Simulation summary

compound; space group; system; method; volume [Å³ per atom]; experiment
Co2Ag2Cu; R3m; -; MACE-MPA-0 (machine-learned potential); 14.1; -
Sc2TiZnN; P4/mmm; -; LDA; 15.0; -
CO2 (carbon dioxide); R-3c; at 1 GPa; rVV10; 12.9; CO2 (Pa-3) at ambient pressure: volume = 14.82 Å³/atom (150 K, diffraction)
HfCr4Al3; P4/mmm; -; PET-OMat-S (machine-learned potential); 14.9; -
AuAgCo6In4; P3m1; -; PBEsol; 14.7; -
CaTcF6; R-3; -2% biaxial strain in the (0001) plane; PET-MAD-S 1.6 (machine-learned potential); 18.1; -
Li2CuSbS4; Pc; -2% biaxial strain in the (001) plane; CHGNet 0.3.0 (machine-learned potential); 21.1; -
CuMnO2; P-1; +2% biaxial strain in the (001) plane; PBEsol; 11.5; unstrained CuMnO2 (C2/m): volume = 11.38 Å³/atom (diffraction)
Al5N2PAs2; R3m; R3m order with 20% unlike pairs; MACE-MPA-0 (machine-learned potential); 17.2; -
Y2CrPt3Si4; P-4m2; -; r²SCAN; 17.1; -
WCrO6; P4/nmm; at 5 GPa; CHGNet 0.3.0 (machine-learned potential); 13.3; -
Al4W2Mo3; P-3m1; -; PBEsol; 15.1; -